wurtzite SiGe (P63mc), -2.25% uniaxial strain along [1-100], other dimensions held / HSE06 hybrid DFT / computed band gap: 0.70 eV; vs observed: Si0.5Ge0.5 (alloy, amorphous): optical gap = 1.43 eV (film, hydrogenated a-Si,Ge:H, about 50 at.% Ge, magnetron sputtered, Tauc plot)
h-FeYO3 (P63/mmc), +4.5% biaxial strain in the (0001) plane / r2SCAN meta-GGA (remark: not the ground state) / lattice constant a: 3.704 Å / lattice constant c: 10.98 Å / density: 4.904 g/cm³ / mean distance to the nearest neighbour: 2.011 Å / shortest distance from Y to its first shell of neighbours: 2.312 Å / longest distance from Y to its first shell of neighbours: 2.312 Å; vs observed: unstrained FeYO3 (P63/mmc): a = 3.51, c = 11.759 Å (Rietveld refinement of powder diffraction); unstrained FeYO3 (perovskite, Pnma): density = 5.667 g/cm³ (from unit-cell volume)
TiCaO3 (Pm-3m), on the lattice of PbTiO3 / MACE-MPA-0 (machine-learned potential) / bulk modulus: 136 GPa; vs observed: unstrained TiCaO3 (Pnma): bulk modulus = 175 GPa (ultrasonic interferometry)
ordered CaTe0.5Se0.5 (P4/mmm) / DFT (PBEsol) / volume: 28.4 Å³/atom
w-BAs / DFT (PBE) / lowest optical phonon at the zone centre (negative if imaginary): 132.7 cm⁻¹ / mean electronic relative permittivity: 9.684
V3B4 (Immm), -1.6% biaxial strain in the (001) plane / DFT (PBEsol) / longest distance from B to its first shell of neighbours: 1.737 Å / strain normal to the (001) plane: 0.618 %
ordered Ge0.25Si0.75 (P-4m2), +1% biaxial strain in the (100) plane / GFN1-xTB (tight binding) / energy relative to the unstrained cell: 2.235 meV/atom / mean in-plane stress, positive in tension: 1.563 GPa
CdI2-type SnSe2, +1.5% uniaxial strain along [1-100], other dimensions held / MACE-MPA-0+D3(BJ) (machine-learned potential) / energy relative to the unstrained cell: 1.615 meV/atom / uniaxial stress, positive in tension: 1.319 GPa
Gd2SiMoO8 (I-4) / CHGNet 0.3.0 (machine-learned potential) (remark: without LO-TO splitting) / highest zone-center phonon frequency: 843 cm-1
Cr4NiMgO8 (F-43m), +3.6% biaxial strain in the (111) plane / rSCAN / largest spin moment on one atom: 2.902 μB
GaAs / PBE0 / computed band gap: 1.45 eV; vs observed: band gap = 1.4 eV (zincblende)
ordered Zr0.5Ti0.5N (P-6m2), -0.75% biaxial strain in the (0001) plane / DFT-LDA (remark: doubtful) / mean Fermi velocity: 4.442 10⁵ m/s
Ni5CoCuMn (Pmmm) / DFT (PBEsol) / net magnetic moment: 0.86 μB/atom
ordered PbS0.75Se0.25 (Pmmm), -1.2% biaxial strain in the (001) plane / PET-OMat-S (machine-learned potential) / volume: 27.4 Å³/atom
CuSc (Pm-3m), on the lattice of ScAg / DFT-LDA / density of states within about 0.2 eV of the Fermi level: 0.826 states/eV per atom / mean Fermi velocity: 4.170 10⁵ m/s
Zr2CaPbO6 (R3m) / HSE06@PBE / computed band gap: 5.19 eV